compound & space group & theory & result & measured \\
\hline
skutterudite Sn$_3$Ir$_2$S$_3$ & - & Boltzmann equation in r2SCAN & proportion of κ$_L$ due to wave-like phonon tunnelling at 300 K (Boltzmann equation, r2SCAN) 1.76 %; κ$_L$,max/κ$_L$,min at 300 K (r2SCAN, BTE) 1.20; 300 K lattice thermal conductivity (LTC) in the lowest-κ direction from r2SCAN Boltzmann transport calculations 9.32 W/(m K); mean fractional phonon linewidth at T = 300 K from r²SCAN Boltzmann transport calculations 0.64 %; Tr(κ$_L$)/3 (r2SCAN, T = 300 K) 9.95 W/(m K) & - \\
In$_2$Ga$_4$O$_9$ & P-3c1, No. 165 & Boltzmann equation in r2SCAN & proportion of κ$_L$ due to wave-like phonon tunnelling at 300 K (Boltzmann equation, r2SCAN) 10.04 %; κ$_L$,max/κ$_L$,min at 300 K (r2SCAN, BTE) 1.37; mean fractional phonon linewidth at T = 300 K from r²SCAN Boltzmann transport calculations 2.33 %; lattice thermal conductivity (κ$_{xx}$ + κ$_{yy}$ + κ$_{zz}$)/3 at 300 K (r2SCAN, BTE) 7.13 W/(m K) & - \\
Sn2Te3 & R-3m & Boltzmann equation in r2SCAN+rVV10 & proportion of κ$_L$ due to wave-like phonon tunnelling at 300 K (Boltzmann equation, r2SCAN) 5.00 %; mean relative phonon linewidth at 300 K (dispersion-corrected r2SCAN) 2.1 % & - \\
CuZn2GaTe4 & I-42m & Boltzmann equation in r2SCAN & proportion of κ$_L$ due to wave-like phonon tunnelling at 300 K (Boltzmann equation, r2SCAN) 1.00 %; κ$_L$,max/κ$_L$,min at 300 K (r2SCAN, BTE) 1.02; 300 K lattice thermal conductivity (LTC) in the lowest-κ direction from r2SCAN Boltzmann transport calculations 12.05 W/(m K); mean fractional phonon linewidth at T = 300 K from r²SCAN Boltzmann transport calculations 1.00 %; Tr(κ$_L$)/3 (r2SCAN, T = 300 K) 12.18 W/(m K) & - \\
CdAs$_2$ & I4$_1$22, No. 98 & Boltzmann equation in r2SCAN+rVV10 & proportion of κ$_L$ due to wave-like phonon tunnelling at 300 K (Boltzmann equation, r2SCAN) 3.00 %; κ$_L$,max/κ$_L$,min at 300 K (r2SCAN, BTE) 2.03; 300 K lattice thermal conductivity (LTC) in the lowest-κ direction from r2SCAN Boltzmann transport calculations 2.72 W/(m K); mean fractional phonon linewidth at T = 300 K from r²SCAN Boltzmann transport calculations 1.80 %; direction-averaged lattice thermal conductivity κ$_L$ at 300 K from dispersion-corrected r2SCAN 3.6 W/(m K) & - \\
La3YS6 & R-3 & Boltzmann equation in r2SCAN+rVV10 & proportion of κ$_L$ due to wave-like phonon tunnelling at 300 K (Boltzmann equation, r2SCAN) 6.16 %; κ$_L$,max/κ$_L$,min at 300 K (r2SCAN, BTE) 1.27; 300 K lattice thermal conductivity (LTC) in the lowest-κ direction from r2SCAN Boltzmann transport calculations 3.11 W/(m K); mean fractional phonon linewidth at T = 300 K from r²SCAN Boltzmann transport calculations 1.42 %; direction-averaged lattice thermal conductivity κ$_L$ at 300 K from dispersion-corrected r2SCAN 3.66 W/(m K) & - \\
Ga$_4$P$_3$N & Amm2, No. 38 & Boltzmann equation in r2SCAN+rVV10 & proportion of κ$_L$ due to wave-like phonon tunnelling at 300 K (Boltzmann equation, r2SCAN) 0.67 %; mean fractional phonon linewidth at T = 300 K from r²SCAN Boltzmann transport calculations 1.35 % & - \\
Lu$_2$Sn$_2$O$_7$ & Fd-3m, No. 227 & Boltzmann equation in r2SCAN & proportion of κ$_L$ due to wave-like phonon tunnelling at 300 K (Boltzmann equation, r2SCAN) 24.82 %; κ$_L$,max/κ$_L$,min at 300 K (r2SCAN, BTE) 1.00; minimum over directions of the r2SCAN lattice thermal conductivity (LTC) at 300 K 2.38 W/(m K); mean fractional phonon linewidth at T = 300 K from r²SCAN Boltzmann transport calculations 5.86 %; lattice thermal conductivity (κ$_{xx}$ + κ$_{yy}$ + κ$_{zz}$)/3 at 300 K (r2SCAN, BTE) 2.38 W/(m K) & - \\
CaCu$_2$O$_4$ & I4$_1$/a, No. 88 & Boltzmann equation in r2SCAN & proportion of κ$_L$ due to wave-like phonon tunnelling at 300 K (Boltzmann equation, r2SCAN) 1.96 %; lattice thermal conductivity anisotropy κ$_{max}$/κ$_{min}$ at 300 K (r2SCAN) 1.33; minimum over directions of the r2SCAN lattice thermal conductivity (LTC) at 300 K 15.01 W/(m K); mean phonon Γ/ω (r2SCAN, 300 K) 1.0 %; lattice thermal conductivity (κ$_{xx}$ + κ$_{yy}$ + κ$_{zz}$)/3 at 300 K (r2SCAN, BTE) 16.67 W/(m K) & - \\
CdIn2Se4 & I-42m & Boltzmann equation in r2SCAN+rVV10 & proportion of κ$_L$ due to wave-like phonon tunnelling at 300 K (Boltzmann equation, r2SCAN) 1.63 %; κ$_L$,max/κ$_L$,min at 300 K (r2SCAN, BTE) 1.47; 300 K lattice thermal conductivity (LTC) in the lowest-κ direction from r2SCAN Boltzmann transport calculations 3.28 W/(m K); mean fractional phonon linewidth at T = 300 K from r²SCAN Boltzmann transport calculations 1.06 %; lattice thermal conductivity (κ$_{xx}$ + κ$_{yy}$ + κ$_{zz}$)/3 at 300 K (r2SCAN, BTE) 4.31 W/(m K) & - \\
ordered Mg$_{0.5}$Zn$_{0.5}$S & P-4m2, No. 115 & Boltzmann equation in r2SCAN & proportion of κ$_L$ due to wave-like phonon tunnelling at 300 K (Boltzmann equation, r2SCAN) 0.53 %; κ$_L$,max/κ$_L$,min at 300 K (r2SCAN, BTE) 1.26; 300 K lattice thermal conductivity (LTC) in the lowest-κ direction from r2SCAN Boltzmann transport calculations 15.03 W/(m K); mean phonon Γ/ω (r2SCAN, 300 K) 1.0 %; lattice thermal conductivity (κ$_{xx}$ + κ$_{yy}$ + κ$_{zz}$)/3 at 300 K (r2SCAN, BTE) 17.61 W/(m K) & - \\
YAlTeO$_6$ & P-31c, No. 163 & Boltzmann equation in r2SCAN & proportion of κ$_L$ due to wave-like phonon tunnelling at 300 K (Boltzmann equation, r2SCAN) 2.76 %; κ$_L$,max/κ$_L$,min at 300 K (r2SCAN, BTE) 1.28; 300 K lattice thermal conductivity (LTC) in the lowest-κ direction from r2SCAN Boltzmann transport calculations 9.87 W/(m K); mean phonon Γ/ω (r2SCAN, 300 K) 0.9 %; Tr(κ$_L$)/3 (r2SCAN, T = 300 K) 11.68 W/(m K) & - \\
BaMn$_2$P$_2$ & I4/mmm, No. 139 & Boltzmann equation in r2SCAN & proportion of κ$_L$ due to wave-like phonon tunnelling at 300 K (Boltzmann equation, r2SCAN) 1.12 %; mean fractional phonon linewidth at T = 300 K from r²SCAN Boltzmann transport calculations 0.98 % & - \\
spinel MgSc$_2$Se$_4$ & Fd-3m, No. 227 & Boltzmann equation in r2SCAN+rVV10 & proportion of κ$_L$ due to wave-like phonon tunnelling at 300 K (Boltzmann equation, r2SCAN) 4.00 %; κ$_L$,max/κ$_L$,min at 300 K (r2SCAN, BTE) 1.00; 300 K lattice thermal conductivity (LTC) in the lowest-κ direction from r2SCAN Boltzmann transport calculations 7.11 W/(m K); mean fractional phonon linewidth at T = 300 K from r²SCAN Boltzmann transport calculations 1.20 %; direction-averaged lattice thermal conductivity κ$_L$ at 300 K from dispersion-corrected r2SCAN 7.1 W/(m K) & - \\
orthorhombic CaTiO3 & Pnma & Boltzmann equation in r2SCAN & proportion of κ$_L$ due to wave-like phonon tunnelling at 300 K (Boltzmann equation, r2SCAN) 41.51 %; κ$_L$,max/κ$_L$,min at 300 K (r2SCAN, BTE) 1.12; 300 K lattice thermal conductivity (LTC) in the lowest-κ direction from r2SCAN Boltzmann transport calculations 3.02 W/(m K); mean fractional phonon linewidth at T = 300 K from r²SCAN Boltzmann transport calculations 6.07 %; Tr(κ$_L$)/3 (r2SCAN, T = 300 K) 3.16 W/(m K) & thermal conductivity 4.06 W/(m K) (polycrystal, 95.2% dense, 320 K, less the electrons' part, laser flash) \\
ilmenite-type MgTiO$_3$ & - & Boltzmann equation in r2SCAN & proportion of κ$_L$ due to wave-like phonon tunnelling at 300 K (Boltzmann equation, r2SCAN) 4.59 %; κ$_L$,max/κ$_L$,min at 300 K (r2SCAN, BTE) 1.07; 300 K lattice thermal conductivity (LTC) in the lowest-κ direction from r2SCAN Boltzmann transport calculations 11.47 W/(m K); mean fractional phonon linewidth at T = 300 K from r²SCAN Boltzmann transport calculations 1.76 %; Tr(κ$_L$)/3 (r2SCAN, T = 300 K) 12.02 W/(m K) & thermal conductivity 7.53 W/(m K) (commercial dielectric ceramic grade) \\
Ti3GeO8 & C222 & Boltzmann equation in r2SCAN & proportion of κ$_L$ due to wave-like phonon tunnelling at 300 K (Boltzmann equation, r2SCAN) 7.00 %; κ$_L$,max/κ$_L$,min at 300 K (r2SCAN, BTE) 1.46; minimum over directions of the r2SCAN lattice thermal conductivity (LTC) at 300 K 8.84 W/(m K); mean fractional phonon linewidth at T = 300 K from r²SCAN Boltzmann transport calculations 2.60 %; lattice thermal conductivity (κ$_{xx}$ + κ$_{yy}$ + κ$_{zz}$)/3 at 300 K (r2SCAN, BTE) 11.51 W/(m K) & - \\
ordered Cd$_{0.5}$Zn$_{0.5}$S & P-4m2, No. 115 & Boltzmann equation in r2SCAN & proportion of κ$_L$ due to wave-like phonon tunnelling at 300 K (Boltzmann equation, r2SCAN) 0.43 %; κ$_L$,max/κ$_L$,min at 300 K (r2SCAN, BTE) 1.09; minimum over directions of the r2SCAN lattice thermal conductivity (LTC) at 300 K 13.3 W/(m K); mean fractional phonon linewidth at T = 300 K from r²SCAN Boltzmann transport calculations 1.11 %; lattice thermal conductivity (κ$_{xx}$ + κ$_{yy}$ + κ$_{zz}$)/3 at 300 K (r2SCAN, BTE) 14.08 W/(m K) & - \\
MgAl$_2$SnAs$_4$ & I-42m, No. 121 & Boltzmann equation in r2SCAN+rVV10 & proportion of κ$_L$ due to wave-like phonon tunnelling at 300 K (Boltzmann equation, r2SCAN) 0.36 %; κ$_L$,max/κ$_L$,min at 300 K (r2SCAN, BTE) 1.13; 300 K lattice thermal conductivity (LTC) in the lowest-κ direction from r2SCAN Boltzmann transport calculations 18.60 W/(m K); mean fractional phonon linewidth at T = 300 K from r²SCAN Boltzmann transport calculations 0.49 %; direction-averaged lattice thermal conductivity κ$_L$ at 300 K from dispersion-corrected r2SCAN 20.3 W/(m K) & - \\
NaGe$_3$SbTe$_5$ & R3m, No. 160 & Boltzmann equation in r2SCAN+rVV10 & proportion of κ$_L$ due to wave-like phonon tunnelling at 300 K (Boltzmann equation, r2SCAN) 27.72 %; κ$_L$,max/κ$_L$,min at 300 K (r2SCAN, BTE) 2.03; 300 K lattice thermal conductivity (LTC) in the lowest-κ direction from r2SCAN Boltzmann transport calculations 0.63 W/(m K); mean fractional phonon linewidth at T = 300 K from r²SCAN Boltzmann transport calculations 3.87 %; direction-averaged lattice thermal conductivity κ$_L$ at 300 K from dispersion-corrected r2SCAN 1.05 W/(m K) & - \\
ordered Sn$_{0.5}$Ge$_{0.5}$Te & Pm, No. 6 & Boltzmann equation in r2SCAN+rVV10 & proportion of κ$_L$ due to wave-like phonon tunnelling at 300 K (Boltzmann equation, r2SCAN) 3.65 %; κ$_L$,max/κ$_L$,min at 300 K (r2SCAN, BTE) 1.41; 300 K lattice thermal conductivity (LTC) in the lowest-κ direction from r2SCAN Boltzmann transport calculations 2.08 W/(m K); mean fractional phonon linewidth at T = 300 K from r²SCAN Boltzmann transport calculations 2.44 %; direction-averaged lattice thermal conductivity κ$_L$ at 300 K from dispersion-corrected r2SCAN 2.44 W/(m K) & - \\
AgZn$_2$BO$_4$ & I-42m, No. 121 & Boltzmann equation in r2SCAN & proportion of κ$_L$ due to wave-like phonon tunnelling at 300 K (Boltzmann equation, r2SCAN) 3.19 %; κ$_L$,max/κ$_L$,min at 300 K (r2SCAN, BTE) 1.36; 300 K lattice thermal conductivity (LTC) in the lowest-κ direction from r2SCAN Boltzmann transport calculations 5.25 W/(m K); mean fractional phonon linewidth at T = 300 K from r²SCAN Boltzmann transport calculations 2.00 %; lattice thermal conductivity (κ$_{xx}$ + κ$_{yy}$ + κ$_{zz}$)/3 at 300 K (r2SCAN, BTE) 6.52 W/(m K); r2SCAN orientationally averaged lattice thermal conductivity κ$_{lat}$ for 50 nm grains at 300 K 3.7 W/(m K) & - \\
K$_2$PdC$_2$ & P-3m1, No. 164 & Boltzmann equation in r2SCAN & proportion of κ$_L$ due to wave-like phonon tunnelling at 300 K (Boltzmann equation, r2SCAN) 4.00 %; κ$_L$,max/κ$_L$,min at 300 K (r2SCAN, BTE) 7.39; 300 K lattice thermal conductivity (LTC) in the lowest-κ direction from r2SCAN Boltzmann transport calculations 2.10 W/(m K); mean phonon Γ/ω (r2SCAN, 300 K) 3.3 %; Tr(κ$_L$)/3 (r2SCAN, T = 300 K) 6.57 W/(m K) & - \\
BaCa(CO3)2 & P21/m & Boltzmann equation in r2SCAN & proportion of κ$_L$ due to wave-like phonon tunnelling at 300 K (Boltzmann equation, r2SCAN) 30.44 %; κ$_L$,max/κ$_L$,min at 300 K (r2SCAN, BTE) 1.58; 300 K lattice thermal conductivity (LTC) in the lowest-κ direction from r2SCAN Boltzmann transport calculations 0.97 W/(m K); mean fractional phonon linewidth at T = 300 K from r²SCAN Boltzmann transport calculations 7.38 %; Tr(κ$_L$)/3 (r2SCAN, T = 300 K) 1.28 W/(m K) & - \\
RhSbTe & P2$_1$3, No. 198 & Boltzmann equation in r2SCAN & proportion of κ$_L$ due to wave-like phonon tunnelling at 300 K (Boltzmann equation, r2SCAN) 1.14 %; κ$_L$,max/κ$_L$,min at 300 K (r2SCAN, BTE) 1.00; 300 K lattice thermal conductivity (LTC) in the lowest-κ direction from r2SCAN Boltzmann transport calculations 16.22 W/(m K); mean fractional phonon linewidth at T = 300 K from r²SCAN Boltzmann transport calculations 0.24 %; lattice thermal conductivity (κ$_{xx}$ + κ$_{yy}$ + κ$_{zz}$)/3 at 300 K (r2SCAN, BTE) 16.22 W/(m K) & - \\
AuAsS & Pca2$_1$, No. 29 & Boltzmann equation in r2SCAN+rVV10 & proportion of κ$_L$ due to wave-like phonon tunnelling at 300 K (Boltzmann equation, r2SCAN) 0.37 %; κ$_L$,max/κ$_L$,min at 300 K (r2SCAN, BTE) 10.40; vdW-corrected r2SCAN phonon thermal conductivity κ$_{ph}$ in the direction of poorest heat conduction at 300 K 2.00 W/(m K); mean relative phonon linewidth at 300 K (dispersion-corrected r2SCAN) 0.8 %; lattice thermal conductivity (κ$_{xx}$ + κ$_{yy}$ + κ$_{zz}$)/3 at 300 K (r2SCAN, BTE) 13.14 W/(m K) & - \\
ordered Mg$_{0.5}$Hg$_{0.5}$Se & Pmn2$_1$, No. 31 & Boltzmann equation in r2SCAN+rVV10 & proportion of κ$_L$ due to wave-like phonon tunnelling at 300 K (Boltzmann equation, r2SCAN) 14.08 %; κ$_L$,max/κ$_L$,min at 300 K (r2SCAN, BTE) 2.47; 300 K lattice thermal conductivity (LTC) in the lowest-κ direction from r2SCAN Boltzmann transport calculations 0.43 W/(m K); mean fractional phonon linewidth at T = 300 K from r²SCAN Boltzmann transport calculations 6.11 %; direction-averaged lattice thermal conductivity κ$_L$ at 300 K from dispersion-corrected r2SCAN 0.736 W/(m K) & - \\
Ba$_4$OF$_6$ & P4$_2$/nmc, No. 137 & Boltzmann equation in r2SCAN & proportion of κ$_L$ due to wave-like phonon tunnelling at 300 K (Boltzmann equation, r2SCAN) 7.50 %; κ$_L$,max/κ$_L$,min at 300 K (r2SCAN, BTE) 1.16; 300 K lattice thermal conductivity (LTC) in the lowest-κ direction from r2SCAN Boltzmann transport calculations 3.71 W/(m K); mean fractional phonon linewidth at T = 300 K from r²SCAN Boltzmann transport calculations 3.23 %; Tr(κ$_L$)/3 (r2SCAN, T = 300 K) 4.11 W/(m K) & - \\
chalcopyrite BeSnP$_2$ & - & Boltzmann equation in r2SCAN & proportion of κ$_L$ due to wave-like phonon tunnelling at 300 K (Boltzmann equation, r2SCAN) 0.39 %; lattice thermal conductivity anisotropy κ$_{max}$/κ$_{min}$ at 300 K (r2SCAN) 1.12; minimum over directions of the r2SCAN lattice thermal conductivity (LTC) at 300 K 33.05 W/(m K); mean phonon Γ/ω (r2SCAN, 300 K) 0.3 %; lattice thermal conductivity (κ$_{xx}$ + κ$_{yy}$ + κ$_{zz}$)/3 at 300 K (r2SCAN, BTE) 35.66 W/(m K) & - \\
Sm$_3$GaO$_6$ & Cmc2$_1$, No. 36 & Boltzmann equation in r2SCAN & proportion of κ$_L$ due to wave-like phonon tunnelling at 300 K (Boltzmann equation, r2SCAN) 6.80 %; lattice thermal conductivity anisotropy κ$_{max}$/κ$_{min}$ at 300 K (r2SCAN) 1.49; minimum over directions of the r2SCAN lattice thermal conductivity (LTC) at 300 K 4.19 W/(m K); mean phonon Γ/ω (r2SCAN, 300 K) 2.0 %; lattice thermal conductivity (κ$_{xx}$ + κ$_{yy}$ + κ$_{zz}$)/3 at 300 K (r2SCAN, BTE) 5.12 W/(m K) & - \\
Na$_2$GeTeO$_6$ & P-31c, No. 163 & Boltzmann equation in r2SCAN & proportion of κ$_L$ due to wave-like phonon tunnelling at 300 K (Boltzmann equation, r2SCAN) 4.04 %; κ$_L$,max/κ$_L$,min at 300 K (r2SCAN, BTE) 3.31; 300 K lattice thermal conductivity (LTC) in the lowest-κ direction from r2SCAN Boltzmann transport calculations 3.21 W/(m K); mean fractional phonon linewidth at T = 300 K from r²SCAN Boltzmann transport calculations 1.41 %; Tr(κ$_L$)/3 (r2SCAN, T = 300 K) 8.15 W/(m K) & - \\
Cu$_2$ScTe$_3$ & C2/m, No. 12 & Boltzmann equation in r2SCAN+rVV10 & proportion of κ$_L$ due to wave-like phonon tunnelling at 300 K (Boltzmann equation, r2SCAN) 3.00 %; mean fractional phonon linewidth at T = 300 K from r²SCAN Boltzmann transport calculations 1.90 % & - \\